First-principles data

trigonal ordered W0.5Mo0.5Se0.25Te1.75 [P3m1], uniaxially strained by +2% along [1-100], zero transverse strain by TASK -> hole effective mass (harmonic mean over directions) 1.245 m_0
monoclinic ordered Cd0.25Hg0.25Zn0.5Te [Cm], +1% (001) biaxial strain, out-of-plane dimension fixed by DFT (r2SCAN) -> calculated band gap 0.72 eV
Kr [Fm-3m] by PET-MAD-S 1.6+D3(BJ) (machine-learned potential) -> c11 1.28 GPa, c12 2.10 GPa, c44 1.58 GPa
trigonal ZrV2Se4Te2 [P3m1] by r2SCAN+rVV10 -> volumetric mass density 5.889 g/cm^3, mean NN distance 2.617 Å, lattice parameter a 3.634 Å, lattice constant c 18.84 Å, mean distance d_avg of the 6 nearest atoms from the V site 2.586 Å
trigonal BAl3N2P2 [P3m1] by PET-MAD-S 1.6 (machine-learned potential) -> formation enthalpy -0.41 eV/atom
YbCuIn5 [P4/mmm] by MACE-MPA-0 (machine-learned potential) -> bulk modulus B_0 47 GPa
lithium niobate-type magnesium titanate, +2.25% [1-100] uniaxial strain by r2SCAN+rVV10 -> hole effective mass (harmonic mean over directions) 2.073 m_0
tetragonal ordered Hf2Pt2In0.5Ga0.5Sb [I-4] by DFT (PBEsol) -> strong-absorption onset (α = 10 μm⁻¹) 1.776 eV, reflectance at 589 nm 51.30 %, refractive index at a wavelength of 589 nm 5.678, extinction coefficient k at 589 nm 1.429, refractive index at a wavelength of 193 nm 1.987, extinction coefficient k at 193 nm 2.689
AlB2-type magnesium diboride by hybrid DFT (HSE06) -> electronic density of states near the Fermi level (within about 0.2 eV) 0.179 states/eV per atom, Fermi-surface average of v_F 10.37 10⁵ m/s
tetragonal Al2LaSi2 [P4/mmm] by hybrid DFT (HSE06) (remark: doubtful) -> electronic density of states near the Fermi level (within about 0.2 eV) 0.355 states/eV per atom
Ge2Cu3ZnO6 [P4mm] by rVV10 (remark: doubtful) -> max. atomic spin moment m_s 0.154 μ_B
orthorhombic Ti3WN6 [Cmc21] by PET-OMAD-S (machine-learned potential) -> shear modulus (VRH average) 56.54 GPa, VRH-averaged elastic modulus E 151.8 GPa, ν_H 0.342, longitudinal sound speed in the polycrystalline material 5.995 km s⁻¹, speed of sound (shear waves, polycrystal) 2.937 km s⁻¹, Debye temperature Θ_D from the average sound velocity 449.5 K
triclinic C10H6F6N2O2 [P-1], P = 6 GPa by r2SCAN+D3(BJ) -> average volume per atom 8.1 Å^3/atom [lab value: C10H6F6N2O2 (P-1) at ambient pressure: volume = 10.64 Å³/atom (294 K, diffraction)]
tetragonal germanium dioxide, +1% [100] uniaxial strain by DFT (r2SCAN) -> strain energy 0.499 meV per atom, applied uniaxial stress (σ > 0 for tension) 2.221 GPa
rhodochrosite (manganese carbonate), +2% [0001] uniaxial strain by hybrid DFT (HSE06) -> calculated direct gap E_g,dir 5.501 eV, max. atomic spin moment m_s 4.613 μ_B [lab value: unstrained MnCO3 (calcite, R-3c): ordered moment = 5 μB (for Mn)]
tetragonal Ta3W2 [I4/mmm] by PET-MAD-S 1.6 (machine-learned potential) -> formation enthalpy -0.07 eV/atom
Cd2HgSnTe4 [P1] by PET-OMat-S (machine-learned potential) (remark: without LO-TO splitting) -> highest phonon wavenumber at q = 0 (without LO–TO splitting) 142 cm⁻¹
tetragonal CaCu2VS4 [I-42m], P = 3 GPa by hybrid DFT (HSE06) -> net magnetic moment μ 0.12 μB per atom
BaPbI [R-3m] by vdW-DF3-opt1 -> average volume per atom 42.5 Å^3/atom
trigonal Ba3Au2Zn2P4 [P-3m1], -3% (0001) biaxial strain, out-of-plane dimension fixed by DFT (PBEsol) (remark: doubtful) -> strain energy 23.92 meV per atom
orthorhombic YGe3 [Cmcm], P = 2 GPa by r2SCAN+SOC -> average volume per atom 20.2 Å^3/atom
Al2Te3 [Imm2], on the lattice of Ga2Te3 by hybrid DFT (HSE06) -> calculated band gap 1.74 eV [lab value: unstrained Al2Te3 (phase not stated): band gap = 2.4 eV]
tetragonal Y2MnPt4As3 [P-4m2], with the lattice vectors of Y2MnNi4As3 by DFT (r2SCAN) -> net magnetic moment μ 0.34 μB per atom
CsK2Au3Sb2 [R-3m] by PBEsol+D3 -> hole effective mass (harmonic mean over directions) 0.201 m_0